Al4TeSe2S (R3m, rhombohedral) by PET-OMat-S+D3(BJ) (machine-learned potential) => compression modulus 28 GPa
Si2O3H2 (R-3, rhombohedral), +1.2% [0001] uniaxial strain by rev-vdW-DF2 => calculated minimum direct energy gap 6.248 eV
Mn5O8 (C2/m, monoclinic), -3.6% [010] uniaxial strain by GGA-PBE => maximum local spin moment 4.288 Bohr magnetons [experimental value: unstrained Mn5O8 (C2/m): ordered moment = 3.8 μB (for Mn, 9 K, neutron powder diffraction)]
Ge3Sn (R3m, rhombohedral) by rev-vdW-DF2 => ΔE_f 0.05 eV per atom